Task: estimate the PBE result for ordered Sr<sub>0.5</sub>Ca<sub>2.5</sub>NbO<sub>4</sub> [I4/mmm] (remark: doubtful: it includes the strain energy of another functional's geometry).
Answer: formation enthalpy -2.34 eV per atom

Task: estimate the PBEsol result for W<sub>2</sub>MoSi<sub>5</sub>Ge [C2].
Answer: formation enthalpy -0.36 eV per atom

Task: estimate the PBEsol result for ordered Zn<sub>2</sub>Sn<sub>0.5</sub>Si<sub>0.5</sub>O<sub>4</sub> [F-43m].
Answer: formation enthalpy -1.71 eV per atom

Task: estimate the r2SCAN+D3(BJ) result for an ultrathin sheet of ordered MoS<sub>1.25</sub>Se<sub>0.25</sub>Te<sub>0.5</sub> [Cm] (1 ML).
Answer: formation enthalpy -0.72 eV per atom

Q: What does LDA give for HfZrGe2O8 [I-4] (remark: doubtful: it includes the strain energy of another functional's geometry)?
A: The formation enthalpy is -2.99 eV per atom.

Task: estimate the r2SCAN result for MoSi<sub>2</sub>C<sub>3</sub> [Imm2] (remark: doubtful: it includes the strain energy of another functional's geometry).
Answer: formation enthalpy 0.17 eV per atom

Q: What does r2SCAN give for Sn<sub>3</sub>SiGe<sub>2</sub>O<sub>12</sub> [P2]?
A: The formation enthalpy is -1.81 eV per atom.

Task: estimate the vdW-DF-C09 result for ordered Bi<sub>2</sub>Se<sub>0.5</sub>S<sub>2.5</sub> [Pm].
Answer: formation enthalpy -0.52 eV per atom

Task: estimate the r2SCAN+rVV10 result for Sb<sub>2</sub>Te<sub>3</sub> [R-3m] (remark: doubtful: it includes the strain energy of another functional's geometry).
Answer: formation enthalpy -0.12 eV per atom
Experimentally, it has a formation enthalpy of -0.1224 eV/atom (powder, 298 K, EMF with glycerol electrolyte).

Q: What does PBE give for Mo<sub>2</sub>Fe [Fmmm]?
A: The formation enthalpy is 0.07 eV per atom.

Q: What does r2SCAN give for TiIrSi<sub>2</sub> [Pmn2<sub>1</sub>] (remark: doubtful: it includes the strain energy of another functional's geometry)?
A: The formation enthalpy is -0.61 eV per atom.

Task: estimate the PBE result for cubic ZrC.
Answer: formation enthalpy -0.95 eV per atom
In the lab, it shows a formation enthalpy of -45 kcal/mol (NaCl type).

Task: estimate the LDA result for ordered Ga<sub>0.5</sub>Al<sub>0.5</sub>Sb [Cm] (remark: doubtful: it includes the strain energy of another functional's geometry).
Answer: formation enthalpy -0.13 eV per atom

Task: estimate the PBEsol result for zinc-blende GaAs [F-43m].
Answer: formation enthalpy -0.31 eV per atom
Measurements on GaAs (F-43m) find a formation enthalpy of -74.1 kJ/mol (zincblende, 298.15 K).

Q: What does MACE-MPA-0 (machine-learned potential) give for WMo<sub>5</sub> [P2/m]?
A: The formation enthalpy is 0.00 eV per atom.

Task: estimate the r2SCAN result for Nb<sub>2</sub>WVO<sub>8</sub> [Cmm2] (remark: not the ground state).
Answer: formation enthalpy -2.62 eV per atom

Q: What does rSCAN give for Li<sub>4</sub>GeS<sub>2</sub>O<sub>2</sub> [Cmcm] (remark: doubtful: it includes the strain energy of another functional's geometry)?
A: The formation enthalpy is -1.61 eV per atom.

Task: estimate the PBEsol result for Si4C3Sn [Pm].
Answer: formation enthalpy 0.53 eV per atom

Task: estimate the PET-OMAD-S (machine-learned potential) result for GeSc<sub>2</sub>SeTe<sub>2</sub>S [Imm2].
Answer: formation enthalpy -1.01 eV per atom

Q: What does PET-OMAD-S (machine-learned potential) give for ordered In<sub>0.2</sub>Ga<sub>0.6</sub>Al<sub>0.2</sub>As [Cm]?
A: The formation enthalpy is -0.30 eV per atom.

Task: estimate the SevenNet-0 (machine-learned potential) result for LiCuAgTeS<sub>3</sub>I [P1].
Answer: formation enthalpy -0.37 eV per atom

Q: What does LDA give for HfZr<sub>2</sub>Ti<sub>3</sub>NiAl<sub>2</sub> [Amm2]?
A: The formation enthalpy is -0.28 eV per atom.

Task: estimate the MACE-MPA-0 (machine-learned potential) result for Mg<sub>2</sub>Co [P6<sub>2</sub>22].
Answer: formation enthalpy 0.03 eV per atom

Q: What does PBEsol give for Al5GaN4P2 [P31m]?
A: The formation enthalpy is -0.84 eV per atom.

Q: What does PBE give for CuNiRh<sub>4</sub>S<sub>8</sub> [F-43m]?
A: The formation enthalpy is -0.46 eV per atom.

Q: What does r2SCAN+rVV10 give for Mo<sub>3</sub>ReTe<sub>8</sub> [Pmm2]?
A: The formation enthalpy is -0.19 eV per atom.

Task: estimate the PBE result for NiCuAl [P3m1].
Answer: formation enthalpy -0.16 eV per atom

Q: What does LDA give for ScZn2 [I41/amd] (remark: doubtful: it includes the strain energy of another functional's geometry)?
A: The formation enthalpy is -0.25 eV per atom.

Task: estimate the PBE result for GaAuS<sub>3</sub> [Cc] (remark: doubtful: it includes the strain energy of another functional's geometry).
Answer: formation enthalpy -0.24 eV per atom

Q: What does r2SCAN give for ordered Zr<sub>0.5</sub>Ti<sub>0.5</sub>GeSi [C2]?
A: The formation enthalpy is -0.45 eV per atom.

Q: What does PET-MAD-S 1.6 (machine-learned potential) give for HfZrW<sub>3</sub>Ti<sub>3</sub>Si<sub>8</sub> [Pmm2] (remark: doubtful: it relaxed to a cell whose proportions differ from the given one's by over 8%)?
A: The formation enthalpy is -0.29 eV per atom.

Q: What does PBE give for MnBiFe<sub>2</sub>O<sub>6</sub> [R3] (remark: not the ground state; doubtful: it includes the strain energy of another functional's geometry)?
A: The formation enthalpy is -1.15 eV per atom.